- manganese mononitride (MnN) [P-1, no. 2]: DFT (r2SCAN) bulk elastic modulus 104 GPa [measured: MnN (I4/mmm): bulk modulus 173 GPa (powder, X-ray diffraction in a diamond anvil cell)]
- magnesium fluorosulfate (MgS2O6F2) [P-3, no. 147]: r²SCAN+rVV10 bulk elastic modulus 23 GPa
- SmMn4Al8 [I4/mmm]: DFT (r2SCAN) bulk elastic modulus 94 GPa
- AgPdZr4 [Cmmm, no. 65]: DFT (r2SCAN) bulk elastic modulus 119 GPa
- Mg9LaCa2 [R-3m, no. 166]: DFT (r2SCAN) bulk elastic modulus 35 GPa
- BiMg2Sc [P4/mmm, no. 123]: DFT (r2SCAN) bulk elastic modulus 49 GPa
- Al16Rh7Zr6 [Fm-3m, no. 225]: DFT (r2SCAN) bulk elastic modulus 155 GPa
- ZnFeVO4 [C2/m]: r²SCAN+U bulk elastic modulus 186 GPa